- ordered Rb0.5Na0.5Te (No. 194): HSE06 theoretical minimum direct band gap 1.10 eV
- Ga3PSe3 (No. 7): HSE06 theoretical minimum direct band gap 1.91 eV
- BiCl12Cs4Sb (No. 166): HSE06 theoretical minimum direct band gap 1.38 eV
- cubic S2Ti: HSE06 theoretical minimum direct band gap 0.24 eV, density 3.17 g/cc, energy relative to competing phases 28 meV atom⁻¹; vs experimental value: S2Ti (P-3m1): density = 3.28 g/cm³
- Ag2GeS3 (No. 36): PBE theoretical minimum direct band gap 0.57 eV; vs experimental value: smallest direct gap = 2.13 eV (powder, UV-vis diffuse reflectance)
- half-Heusler NiSnTh: PBE theoretical minimum direct band gap 0.36 eV
- GaLiNbRh (No. 216): HSE06 theoretical minimum direct band gap 1.51 eV
- BaSiO3 (I-4): HSE06 theoretical minimum direct band gap 5.71 eV
- Cs34S24Sr7 (No. 1): HSE06 theoretical minimum direct band gap 2.93 eV
- As2BCs3 (No. 15): PBE theoretical minimum direct band gap 1.61 eV
- Ba2F6Zn (No. 225): HSE06 theoretical minimum direct band gap 7.49 eV, density 5.49 g/cc, energy relative to competing phases 95 meV atom⁻¹
- BeLiO4P (No. 7): HSE06 theoretical minimum direct band gap 8.54 eV, density 2.64 g/cc, energy relative to competing phases 10 meV atom⁻¹
- CaHfN2 (No. 141): HSE06 theoretical minimum direct band gap 1.08 eV, density 7.95 g/cc, energy relative to competing phases 117 meV atom⁻¹
- Hg3S4Tl2 (No. 15): HSE06+D3 theoretical minimum direct band gap 2.35 eV, theoretical electronic band gap E_g with SOC included 2.16 eV, density 8.53 g/cc, energy relative to competing phases -9 meV atom⁻¹; vs experimental value: optical gap = 2.05 eV (at an unstated temperature)
- ClHg (No. 63): HSE06 theoretical minimum direct band gap 4.01 eV
- K2CaPdF6 (R-3): HSE06 theoretical minimum direct band gap 4.39 eV, density 3.45 g/cc
- BaCaO4Ti (No. 82): HSE06 theoretical minimum direct band gap 5.95 eV
- BBeH5 (No. 5): HSE06 theoretical minimum direct band gap 7.03 eV
- Li2NiCoO4 (C2/m): r2SCAN+U theoretical minimum direct band gap 0.28 eV
- Al2Ca2O5 (No. 46): PBE theoretical minimum direct band gap 3.60 eV
- Cl4CsTi (No. 123): r2SCAN+U+rVV10 theoretical minimum direct band gap 1.58 eV
- CsF5Si (No. 44): HSE06 theoretical minimum direct band gap 8.50 eV, density 2.35 g/cc
- K2CuSbSe4 (C2): HSE06 theoretical minimum direct band gap 1.85 eV
- Na2S (No. 194): HSE06 theoretical minimum direct band gap 2.75 eV